Simulation summary

- In5BN6 (Pmm2): DFT (LDA) calculated band gap 0.00 eV
- Mg3H4O5 (P-3m1), +1% axial strain in the [1-100] direction: r2SCAN+rVV10 calculated band gap 4.79 eV
- Zr3Fe4Sb2 (P-62m), +3% axial strain in the [11-20] direction: DFT-PBE calculated band gap 0.00 eV
- FePtPd2 (Fm-3m), at 4 GPa: DFT-r2SCAN calculated band gap 0.00 eV
- Si5C4Ge (R3m): PBE+rVV10L calculated band gap 0.00 eV
- GeS2 (Ibam), on the lattice of SiS2: PBEsol0 calculated band gap 3.38 eV [measured: unstrained GeS2 (phase not stated): band gap 3.4 eV]
- SnSi5Ge5C (Pm): GFN1-xTB (tight binding) calculated band gap 0.00 eV
- Ge3Si (C2/m), (001) plane strained biaxially by -3%: r2SCAN+rVV10 (remark: doubtful: so small a gap may close between the k-points) calculated band gap 0.08 eV
- CsCl-type calcium telluride: DFT-PBEsol calculated band gap 0.00 eV [measured: CaTe (Fm-3m): optical gap 4.1 eV]
- ScVAs2Cl2 (Pm): PBE+D3(BJ) calculated band gap 0.40 eV
- MoNbSe4 (P-6m2), at 4 GPa: DFT-PBEsol calculated band gap 0.00 eV
- dwornikite (H2NiSO5), +1% axial strain in the [001] direction: DFT (LDA) calculated band gap 0.82 eV
- ZrTi2N3 (C2/m), C2/m order: DFT-PBEsol calculated band gap 0.00 eV
- Ba3ZrTi2O9 (Pmm2), at 2.5 GPa: HSEsol calculated band gap 3.62 eV
- PbZrO3 (lead zirconate) (Pm-3m), at the lattice parameters of PbTiO3: TPSS calculated band gap 2.40 eV
- Ca2TeO5 (C2/c), at the lattice parameters of Pb2TeO5: HSE06@PBE calculated band gap 3.69 eV
- SnPt3S2Se6, two-dimensional structure, uniaxial strain of +1.6% parallel to the shortest primitive vector, no Poisson relaxation: GFN1-xTB (tight binding) calculated band gap 1.20 eV
- Hf2TaSe6 (P-3m1), +4.5% shear strain between [11-20] and [1-100]: optB88-vdW calculated band gap 0.00 eV
- Na2HCl (R-3m): GW (G0W0 from PBE) calculated band gap 6.52 eV
- Ga2AlPAs2 (Imm2): GW (G0W0 from PBE) calculated band gap 1.94 eV
- InS (indium monosulfide) (C2/m), (001) plane strained biaxially by -1%: r2SCAN0 calculated band gap 2.54 eV [measured: unstrained InS (orthorhombic, Pnnm): band gap 2.11 eV (single crystal, 10 K, optical absorption)]
- ScPb2NbO6 (Amm2): HSEsol calculated band gap 3.81 eV [measured: ScPb2NbO6 (alloy, Pm-3m): band gap 3.2 eV (optical absorption edge)]
- zinc-blende ZnO: LDA+U calculated band gap 1.23 eV [measured: band gap 3.27 eV (zinc blende)]
- WMoO6 (Pm), +1.2% uniaxial strain along [010]: optB88-vdW calculated band gap 1.30 eV
- NaCl-type barium selenide: HSE06@PBE calculated band gap 2.71 eV [measured: band gap 3.6 eV]
- Ga5AlP6 (Cm), strained +2.25% in shear between [001] and [010]: HSE06@PBE calculated band gap 2.17 eV
- BiSb3SeTe5 (R3m): PBE+D3(BJ) calculated band gap 0.15 eV
- AgAlSeS (I212121), (001) plane strained biaxially by -1%: DFT-PBE calculated band gap 1.49 eV
- WMo2N3 (P-3m1), (0001) plane strained biaxially by -0.8%: LAK calculated band gap 0.00 eV
- ZnCl2, sheet: LAK calculated band gap 5.54 eV
- VAl (P-6m2): LAK calculated band gap 0.00 eV
- In2AlGaO6 (R3), (0001) plane strained biaxially by +1%: HSE06@PBE calculated band gap 3.64 eV